DFT results

SnPt2Y2 (Immm) was studied in r2SCAN+rVV10, where its electronic density of states near the Fermi level (within about 0.2 eV) equals 0.577 states/eV per atom.

PtTi2 (I4/mmm) was studied in PBEsol, where its electronic density of states near the Fermi level (within about 0.2 eV) equals 0.601 states/eV per atom, its average electron speed at the Fermi level equals 4.669 10⁵ m/s, its arithmetic mean of the Voigt and Reuss shear moduli equals 79.92 GPa, its E_VRH equals 208.4 GPa, its elastic stiffness constant C11 equals 260.7 GPa and its elastic stiffness constant C12 equals 144.4 GPa.

Within PBEsol, RhTi2 (I4/mmm) (-2.4% biaxial strain in the (001) plane) (remark: doubtful: the average over energy may be far from the value at the Fermi level itself, and can even change the other way) is found to have an electronic density of states near the Fermi level (within about 0.2 eV) of 0.438 states/eV per atom.

Within HSE06, ScZrRuFe (F-43m) (-2.25% biaxial strain in the (001) plane) is found to have an electronic density of states near the Fermi level (within about 0.2 eV) of 0.367 states/eV per atom, an average electron speed at the Fermi level of 7.441 10⁵ m/s, a strain energy per atom of 18.96 meV per atom and an avg. in-plane stress (+ = tension) of -8.738 GPa.

Mo6Ta2TiZr (Amm2) (-0.5% biaxial strain in the (001) plane) was studied in HSE06, where its electronic density of states near the Fermi level (within about 0.2 eV) equals 0.681 states/eV per atom.

Within r2SCAN+rVV10, W2NbTa3C3 (P3m1) is found to have an electronic density of states near the Fermi level (within about 0.2 eV) of 0.316 states/eV per atom.

Ga2NbTiAs2 (P4mm) (on the lattice of TiNbSi2As2) was studied in r2SCAN, where its electronic density of states near the Fermi level (within about 0.2 eV) equals 0.426 states/eV per atom.

L10 PdCo was studied in PBEsol, where its electronic density of states near the Fermi level (within about 0.2 eV) equals 1.214 states/eV per atom, its average electron speed at the Fermi level equals 3.235 10⁵ m/s, its electron spin polarization in an energy window around E_F equals -75.91 % and its maximum spin magnetic moment on a single atom equals 1.911 μB. In experiments on PdCo (alloy, Fm-3m), the ordered moment is 2 μB (for Co, neutron diffuse scattering).

ZnPdYGe2 (I-4m2) (on the lattice of YPdZnSi2) was studied in r2SCAN, where its electronic density of states near the Fermi level (within about 0.2 eV) equals 0.187 states/eV per atom, its orientationally averaged unscreened plasma frequency equals 4.536 eV, its unscreened plasma energy in the basal plane equals 4.748 eV, its ħω_p,c equals 4.079 eV, its direction-averaged ρλ equals 20.66 10⁻¹⁶ Ω m² and its in-plane ρ_0 × λ (⊥ c) equals 19.89 10⁻¹⁶ Ω m².

Within PBEsol+SOC, Nb2MoCo (P4/mmm) (+3.6% uniaxial strain along [001]) is found to have an electronic density of states near the Fermi level (within about 0.2 eV) of 0.913 states/eV per atom, a maximum spin magnetic moment on a single atom of 1.103 μB and a maximum absolute site-resolved orbital moment m_orb of 0.072 μB.

ZrGe (Cmcm) was studied in WC, where its electronic density of states near the Fermi level (within about 0.2 eV) equals 0.359 states/eV per atom.

Within LDA, SnCoLa2 (R3m) (+1.6% biaxial strain in the (11-20) plane, other dimensions held) is found to have an electronic density of states near the Fermi level (within about 0.2 eV) of 0.945 states/eV per atom, an average electron speed at the Fermi level of 2.314 10⁵ m/s, a strain energy per atom of 3.669 meV per atom and an avg. in-plane stress (+ = tension) of 1.328 GPa.

Within HSEsol+SOC, Pb3C2Ge (Imm2) is found to have an electronic density of states near the Fermi level (within about 0.2 eV) of 0.089 states/eV per atom.

Within r2SCAN+rVV10, HfTiMoPd (F-43m) (on the lattice of HfTiMoCu) is found to have an electronic density of states near the Fermi level (within about 0.2 eV) of 0.389 states/eV per atom and an average electron speed at the Fermi level of 4.122 10⁵ m/s.

Within PBEsol, Zn2AgZr (Fm-3m) is found to have an electronic density of states near the Fermi level (within about 0.2 eV) of 0.453 states/eV per atom, an average electron speed at the Fermi level of 5.056 10⁵ m/s, an arithmetic mean of the Voigt and Reuss shear moduli of 45.55 GPa, an E_VRH of 121.3 GPa, an elastic stiffness constant C11 of 158.4 GPa and an elastic stiffness constant C12 of 100.3 GPa.

Within mBEEF, InCuNiHf (F-43m) is found to have an electronic density of states near the Fermi level (within about 0.2 eV) of 0.393 states/eV per atom and an average electron speed at the Fermi level of 4.697 10⁵ m/s.